Calculated properties

| crystal | symmetry | system | method | remark | result | experiment |
|---|---|---|---|---|---|---|
| CoNiSi4 | P4/mmm, tetragonal | +1% (001) biaxial strain | DFT (PBE) | - | density of states within about 0.2 eV of the Fermi level 0.181 states/eV per atom | - |
| paraelectric LN | - | - | GW (G0W0@PBE) | - | calculated smallest direct gap 3.745 eV | LiNbO3 (R3c): smallest direct gap = 4.0 eV (single crystal, 298 K, direct transition) |
| W2Mo2Se7Te | P3m1 | - | WC | - | mean electron mass 0.51 electron masses | - |
| HfZr2N3 | P-3m1, trigonal | - | LAK | - | volume 12.2 Å³ per atom | - |
| WMo3S8 | P-6m2, hexagonal | - | GLLB-SC | - | mean electron mass 0.60 electron masses | - |
| Li3CrB2O6 | P21/c | - | r2SCAN meta-GGA | - | net moment 0.25 μB per atom | - |
| Zr2As2S | P63/mmc | - | DFT (PBE) | - | hole mass (harmonic mean over directions) 0.317 m_e | - |
| NbW5IrPt | Pmm2, orthorhombic | - | PET-OMat-S (machine-learned potential) | - | volume 16.2 Å³ per atom | - |
| Pb2GaVO6 | P4/mmm, tetragonal | - | vdW-DF-cx | doubtful | density of states within about 0.2 eV of the Fermi level 0.042 states/eV per atom | - |
| low cristobalite (silicon dioxide) | - | +6.75% [001]/[100] shear strain | DFT-LDA | without LO-TO splitting | top optical phonon 1190 cm⁻¹ | unstrained SiO2 (P41212): highest zone-centre phonon = 1196 cm⁻¹ (powder, infrared spectroscopy) |
| diantimony trioxide | Fdd2, orthorhombic | - | r2SCAN meta-GGA | - | volume 22.2 Å³ per atom | Sb2O3 (Fd-3m): volume = 17.34 Å³/atom (diffraction) |
| strontium hafnium oxide | Imma, orthorhombic | - | DFT (PBEsol) | without LO-TO splitting | top optical phonon 820 cm⁻¹ | - |